ZnGeN₂ (space group P6̄m2)
functional: vdW-DF-cx
atomic volume: 12.9 Å3/atom
measured: ZnGeN2 (Pna21): volume 11.40 Å³/atom (diffraction)

HfNb5N6 (space group C2/m), +0.75% uniaxial strain along [100]
functional: PBE
lattice constant a: 16.36 angstrom
lattice constant b: 3.107 angstrom
lattice parameter c: 5.498 angstrom
ρ_calc: 9.120 g/cm³
mean nearest-neighbour distance: 2.198 angstrom
shortest Hf nearest-neighbour distance: 2.168 angstrom

Hg₂Pr (space group P6/mmm), shear strain of +1.2% between the [11̄00] and [0001] directions
functional: SCAN
remark: not the ground state; doubtful: it relaxed to a cell whose proportions differ from the given one's by over 8%
net spin moment: 0.86 Bohr magnetons per atom

Ge₂SbBiTe₅ (space group P3m1)
functional: rev-vdW-DF2
m_e*: 0.11 m_0

AgAl (space group C2/m), biaxial ε_∥ = +0.5%, (100) plane
functional: EAM (force field)
elastic strain energy: 0.416 meV atom⁻¹
half-trace of the in-plane stress tensor (compression negative): 0.774 GPa

ZrHf₂C₂N (space group P3m1)
functional: PET-MAD-S 1.6 (machine-learned potential)
C44: 179.3 GPa
Hill-averaged Poisson ratio: 0.209
polycrystalline longitudinal sound velocity: 6.413 km s⁻¹
aggregate shear-wave velocity V_S: 3.889 km s⁻¹
Debye temperature (elastic): 552.7 K

SnSSe, sheet, on the lattice of MoSSe
functional: PBEsol
mean nearest-neighbour distance: 2.622 angstrom
vertical distance between the top and bottom atoms: 3.853 angstrom
average Sn-site bond length (6 nearest neighbors): 2.675 angstrom

GaBiO₃ (space group I4/mcm)
functional: r2SCAN
reciprocal of the direction-averaged inverse hole effective mass: 1.536 m_0